Q: What does r2SCAN+rVV10 give for TiCo (Cmcm)?
A: The density of states within about 0.2 eV of the Fermi energy is 0.455 states/eV per atom.

Task: estimate the DFT-LDA result for Al₅AsTe₂Se₂ (Immm).
Answer: cell volume per atom 20.9 Å³ per atom

Q: What does GGA-PBEsol give for a (101) slab of tetragonal VIr (t_film = 17.4 Å)?
A: The density of states within about 0.2 eV of the Fermi energy is 0.696 states/eV per atom.

Q: What does PET-MAD-S 1.6 (machine-learned potential) give for the neutral point defect V_{Zr} in ZrTaNb₂ (P4/mmm) (32-atom cell, μ_i = μ_i(pure element))?
A: The ΔE_f is 2.91 eV.

Q: What does GGA-PBEsol give for a (10-10) slab of Sr₂LaTe₃ (P-3m1) (t_film = 11.9 Å)?
A: The density of states within about 0.2 eV of the Fermi energy is 0.512 states/eV per atom.

Q: What does GGA-PBEsol give for V₂AgO₆ (P-1)?
A: The cell length a is 3.611 angstrom, the lattice constant b is 5.136 angstrom and the unit-cell parameter c is 6.916 angstrom.

Q: What does rev-vdW-DF2 give for the point defect Bi_{Te} (site 1 of 4) in AuGaTe₂ (P1) (sublattice concentration 1/12) (remark: doubtful: it includes the strain energy of another functional's geometry)?
A: The energy of substitution is 0.62 eV.

Task: estimate the r²SCAN result for the (100) surface of PrCu2Ge2 (I4/mmm) (4.1 Å film).
Answer: density of states within about 0.2 eV of the Fermi energy 0.894 states/eV per atom, spin polarization ratio near the Fermi energy 49.87 % and highest spin magnetic moment among all atomic sites 2.336 μB

Q: What does GGA-PBEsol give for the neutral point defect V_{O} in YbBi₂O₄I (P4/mmm) (32-atom cell, μ_i = μ_i(pure element))?
A: The ΔE_f is 2.05 eV.

Q: What does GGA-PBEsol give for EuZn2SiGe (Cmcm)?
A: The cell volume per atom is 18.2 Å³ per atom.

Task: estimate the r²SCAN result for a (11-20) slab of CrMo₃C₂N₂ (P3m1) (t_film = 4.2 Å).
Answer: vacuum work function 4.17 eV

Q: What does GGA-PBEsol give for the point defect Si_{C} in Ta₄ZnC₂P (P-6m2) (sublattice concentration 1/8)?
A: The energy of substitution is 3.23 eV.

Q: What does r2SCAN+D3(BJ) give for a (110) slab of CsKAgSb (Ama2) (t_film = 5.1 Å)?
A: The IP is 2.22 eV.

Task: estimate the r2SCAN+rVV10 result for the neutral point defect V_{Sn} in NbNiSn (P6₃/mmc) (36-atom cell, μ_i = μ_i(pure element)).
Answer: ΔE_f 2.69 eV

Q: What does HSE06+D3 give for a two-dimensional crystal of AlIn₂Se₃ (P1) (1-layer-thick film)?
A: The cleavage energy is 0.18 J/m^2.

Task: estimate the OFR2 result for the point defect Si_{C} (site 2 of 2) in HfNb₂Ti₃C₆ (C2/m) (sublattice concentration 1/18).
Answer: density of states within about 0.4 eV of the Fermi energy 0.291 states/eV per atom

Q: What does TM give for TiSnSe₄ (C2/m)?
A: The density of states within about 0.4 eV of the Fermi energy is 0.376 states/eV per atom.

Q: What does MN12-SX give for Se (P212121)?
A: The computed largest gap near E_F is 2.253 eV and the computed occupied-unoccupied gap is 2.253 eV.
As measured, Se (grey selenium) has a band gap of 1.8 eV (300 K).

Q: What does HSE give for the neutral point defect In_{P} (site 3 of 4) in In₇P₄Sb₃ (P1) (28-atom cell, μ_i = μ_i(pure element)) (remark: doubtful: it includes the strain energy of another functional's geometry)?
A: The ΔE_f is 2.28 eV.

Task: estimate the GGA-PBEsol result for CeRh₂Si₂ (I4/mmm).
Answer: cell length a 4.039 angstrom and unit-cell parameter c 10.03 angstrom
When CeRh2Si2 (I4/mmm) is measured, a = 4.09, c = 10.18 Å (ThCr2Si2-type tetragonal, literature value).

Q: What does GGA-PBEsol give for S substituting for Se (next to 3 Mg and 3 Sc) in MgScSe2 (P-3m1) (1 in 18)?
A: The density of states within about 0.4 eV of the Fermi energy is 0.343 states/eV per atom.

Task: estimate the GGA-PBEsol result for a (100) slab of Mn₂Fe₃ (C2/m) (t_film = 11.5 Å).
Answer: vacuum work function 4.18 eV

Q: What does r2SCAN+rVV10 give for Pt₁₂AgZn₃ (P4/mmm)?
A: The density of states within about 0.4 eV of the Fermi energy is 0.731 states/eV per atom.

Task: estimate the PBEsol+DMFT result for the point defect Cu_{Ir} in Hf₂MnIr (Fm-3m) (sublattice concentration 1/8).
Answer: largest lasting magnetic moment of any d shell in the paramagnetic regime 0.224 μB and highest instantaneous on-site magnetic moment of the d electrons 1.751 μB

Task: estimate the GGA-PBEsol result for the (100) surface of La2Fe2O3S2 (I4/mmm) (5.9 Å film).
Answer: total magnetic moment per atom 0.76 μB per atom

Task: estimate the GGA-PBEsol result for O substituting for F (5-fold site) in CsAgF3 (I4/mcm) (8.33% O).
Answer: density of states within about 0.4 eV of the Fermi energy 0.444 states/eV per atom

Q: What does r²SCAN give for the neutral point defect Nb_{Ti} (site 2 of 2) in Ti₄TaNb₃C₈ (C2/m) (supercell size: 48 atoms)?
A: The average outward breathing displacement of the defect's nearest neighbours is 0.023 angstrom and the greatest distance moved by any host atom is 0.027 angstrom.

Task: estimate the r²SCAN result for the (100) surface of LaScPt2Zn (I-4m2) (8.1 Å film).
Answer: surface energy per unit area 1.26 J/m^2

Task: estimate the r2SCAN+rVV10 result for a (001) slab of NbNi₂ (I4/mmm) (t_film = 7.8 Å).
Answer: computed band gap 0.00 eV

Q: What does rVV10 give for the point defect Fe_{Mo} (site 2 of 3) in WMo₃S₂Se₆ (Pmm2) (sublattice concentration 1/6)?
A: The energy of substitution is 2.35 eV.

Task: estimate the r2SCAN+rVV10 result for Au3Ag (P63/mmc) (remark: doubtful: it includes the strain energy of another functional's geometry).
Answer: enthalpy of formation -0.05 eV per atom

Q: What does HISS+SOC give for ordered InAs₀.₃₇₅Sb₀.₆₂₅ (P-1)?
A: The density of states within about 0.4 eV of the Fermi energy is 0.420 states/eV per atom.